At the DFT-PBEsol level, gallium aluminum phosphide (Ga₃AlP₄) (space group Cm, monoclinic) shows a calculated band-gap energy of 0.65 eV.
According to DFT-HSE06, TaMnIrAl intermetallic (space group F4̄3m, cubic) has a calculated band-gap energy of 0.95 eV.
According to vdW-DF3-opt2, cobalt palladium silicide (Co₃PdSi₄) (space group R3, rhombohedral) has a calculated band-gap energy of 0.00 eV.
According to PBE0-1/3, beryllium oxide (BeO) (space group F4̄3m, cubic) has a calculated band-gap energy of 10.25 eV. In the lab, BeO (wurtzite, P63mc) shows a band gap of 10.6 eV.
According to SCAN, MgHf₂In intermetallic (space group Fm3̄m, cubic) has a calculated band-gap energy of 0.00 eV.
At the HISS+SOC level, TaZr₂ intermetallic (space group Cmmm, orthorhombic) shows a calculated band-gap energy of 0.00 eV.
At the vdW-DF3-opt2 level, BN (space group Fmm2) shows a calculated band-gap energy of 3.29 eV. In the lab, BN (h-BN, P63/mmc) shows a band gap of 5.97 eV (approximate).
According to DFT-HSE06, K₂Mg₂Si₂O₇ (space group P3̄1m, trigonal) (pressurized to 3 GPa) has a calculated band-gap energy of 7.24 eV.
According to DFT-HSE06, Sr3Ga2O6 (space group I4/mmm) has a calculated band-gap energy of 2.87 eV.
At the DFT-r2SCAN level, Rb2CdZn2O4 (space group C2/m) shows a calculated band-gap energy of 1.68 eV.
According to vdW-DF-cx, Ag₄Sn intermetallic (space group I4/m, tetragonal) has a calculated band-gap energy of 0.00 eV.
At the DD-PBE0 level, niobium vanadium oxide (NbVO₅) (space group Ama2, orthorhombic) (+1.2% (001) biaxial strain) shows a calculated band-gap energy of 4.61 eV.
According to DD-r2SCANH, rubidium bismuth indium chloride (RbBiIn₂Cl₆) (space group R3, rhombohedral) has a calculated band-gap energy of 4.54 eV.
According to DFT (LDA), Fe₄Ni₅ intermetallic (space group I4/mmm, tetragonal) has a calculated band-gap energy of 0.00 eV.
At the DFT-PBEsol level, hafnium tantalum carbide (Hf₂Ta₂C₃) (space group I4/mmm, tetragonal) shows a calculated band-gap energy of 0.00 eV.
At the DFT-HSE06 level, HfTeH2 (space group R3m) shows a calculated band-gap energy of 0.80 eV.